Computed values

formula  symmetry  case  method  remark  result  observed
Ba  Im-3m, cubic  -  PET-OMAD-S (machine-learned potential)  -  V/N 58.3 Å³/atom  volume = 62.50 Å³/atom (5 K, diffraction)
VNiSi  F-43m  neutral Ni interstitial, 24-atom cell  DFT (PBEsol)  -  largest host-atom relaxation distance 0.108 Å  -
AlBAs2  R3m  (11-20) surface, 5.6 Å film  r2SCAN meta-GGA  doubtful: it includes the strain energy of another functional's geometry  surface energy 0.82 J/m^2  -
Ta  -  (111) film, about 10 Å thick  DFT (PBEsol)  -  E_vac − E_F 3.91 eV  -
ordered In0.5Ga0.5Se  P-6m2, hexagonal  Pb substitutional on In, 1 in 8  HSE06 hybrid DFT  doubtful  total spin moment per cell 0.498 μB; maximum local spin moment 0.097 μB  -
ordered Cs0.5Na0.5F  R-3m, rhombohedral  (11-20) surface plane, 5.7 Å film  HSEsol  -  ionisation energy 6.55 eV  -
LaCoAl4  Pmma  -  DFT (PBE)  -  density of electronic states g(E) within roughly 0.4 eV on either side of the Fermi level 0.300 states/eV per atom  -
corundum-type In2O3  R-3c, rhombohedral  (10-11) surface plane, 6.9 Å film  HSE06@PBE  -  calculated E_g 2.85 eV  bulk In2O3 (corundum (α), R-3c): optical gap = 3.7 eV
ClCrO  Pmmn, orthorhombic  -  r2SCAN meta-GGA  -  magnetization M 1.00 μ_B/atom  -
ordered Mg0.5Zn0.5Se  P3m1, trigonal  -  DFT-LDA  -  average ε_∞ 6.071  -
Al3GaO6  R3  Zr substituting for Ga, 1 in 4  DFT (PBE)  doubtful: the moment doesn't fit the electron count, so bands are partly filled on this k-mesh  calculated largest energy gap near the Fermi level 4.701 eV; calculated energy of the lowest unoccupied state relative to the highest occupied state 0.000 eV  Al3GaO6 (alloy, R-3c): band gap = 7.88 eV (film, XPS energy-loss onset)
Li2NbO6Ta  R3, rhombohedral  -  BLYP  doubtful: it includes the strain energy of another functional's geometry  E_form -2.77 eV atom⁻¹  -
alpha-Ga2O3  -  (0001) surface plane, 9.0 Å film  DFT (PBE)  -  ionisation energy 7.02 eV  -
BiSbI5Br  -  sheet  HSE06 hybrid DFT  doubtful: it includes the strain energy of another functional's geometry  mixing energy relative to isostructural BiSbI6 and BiSbBr6 sheets 1.556 meV per atom  -
beta-BMo  Cmcm, orthorhombic  neutral O in an interstitial position, 28-atom cell  r2SCAN meta-GGA  -  density of electronic states g(E) within roughly 0.4 eV on either side of the Fermi level 0.380 states/eV per atom  -
hexagonal SeZn  -  Bi substitutional on Se, under +0.75% of biaxial strain in the (0001) plane, 1 in 18  DFT (PBEsol)  doubtful: the moment doesn't fit the electron count, so bands are partly filled on this k-mesh  total spin moment per cell 0.771 μB; maximum local spin moment 0.189 μB  -